Simulation summary

WS2, sheet / optB88-vdW / computed min. direct gap: 1.921 eV
InAlGa2N2As2 (#156), SL with (m, n) = (2, 2) / GGA-PBE / computed VBM–CBM gap: 0.0 eV
Heusler TiMnCo2 / PW91 / magnetic moment: 1.2 μB/atom
MgNa2GeO4 (#12) / revPBE+D3(BJ) / computed VBM–CBM gap: 3.0 eV
CdCl2, freestanding sheet, parallel bilayer, Cl-on-Cl stacking / rev-vdW-DF2 / conduction band minimum below the vacuum level: 4.5 eV
CaCdCl4 (C2/m) / PBE+D3 (remark: doubtful) / orientationally averaged effective hole mass (harmonic average): 1.281 m_e
fluorite-type CoSi2 (Fm-3m) / r²SCAN / mean atomic volume: 13 Å³ per atom; vs experiment: volume 12.87 Å³/atom (diffraction)
WSiGe (#123), SL with (m, n) = (1, 1) / r²SCAN / DOS near E_F (about ±0.4 eV): 0.171 states/eV per atom
RuFe2 (Fmmm) / MACE-MPA-0 (machine-learned potential) / formation enthalpy: 0.2 eV atom⁻¹
cubic perovskite CsCdBr3 (Pm-3m) / r²SCAN / CBM effective mass: 0.19 m_e
hexagonal close-packed Zr / r²SCAN+SOC / computed VBM–CBM gap: 0.0 eV; vs experiment: band gap 0 eV (a metal, no gap)
Na6ZnSn2 (C2/m) / GGA-PBE / DOS near E_F (about ±0.4 eV): 0.174 states/eV per atom
MnP-type PdGe (Pnma) / GGA-PBEsol / formation enthalpy: -0.5 eV atom⁻¹
SnSr6GeO2 (#51), SL with (m, n) = (2, 2) / GGA-PBEsol / formation enthalpy: -1.5 eV atom⁻¹
cinnabar-type CdTe / PET-OMAD-S (machine-learned potential) / mean atomic volume: 30 Å³ per atom; vs experiment: CdTe (F-43m): volume 34.01 Å³/atom (diffraction)
YLaBr3Cl3 (#174), SL with (m, n) = (1, 1) / MACE-MPA-0 (machine-learned potential) / mean atomic volume: 28 Å³ per atom
Sn2SiGeC4 (#115), SL with (m, n) = (1, 1) / PET-MAD-S 1.6 (machine-learned potential) / mean atomic volume: 13 Å³ per atom
GaSbAl2N2As2 (#156), SL with (m, n) = (1, 1) / SCAN (remark: doubtful: it includes the strain energy of another functional's geometry) / formation enthalpy: -0.1 eV atom⁻¹
Sn2WZrSe4S4 (#3), SL with (m, n) = (2, 2) / DFT-LDA / formation enthalpy: -0.7 eV atom⁻¹
TaWN (R-3m), 2 + 2 superlattice / PET-OMat-S (machine-learned potential) / formation enthalpy: -0.4 eV atom⁻¹
CaCl2, freestanding sheet, parallel bilayer, Cl-on-Cl stacking / PET-OMAD-S+D3(BJ) (machine-learned potential) / interlayer binding energy of the bilayer: 0.157 J/m²
Pb4C2SnGe (P3m1), 1 + 1 superlattice / DFT-LDA / mean atomic volume: 25 Å³ per atom
Ti2ZrHfSi2Ge2 (#6), SL with (m, n) = (2, 2) / GGA-PBEsol / computed VBM–CBM gap: 0.0 eV
CuSrBaO2Br (#160), SL with (m, n) = (1, 1) / MACE-MPA-0+D3(BJ) (machine-learned potential) / Debye temperature from elastic constants: 210.9 K